[r2SCAN meta-GGA] double perovskite Sr2InTaO6: volume = 13 Å3/atom [measured: volume = 13.35 Å³/atom (diffraction)]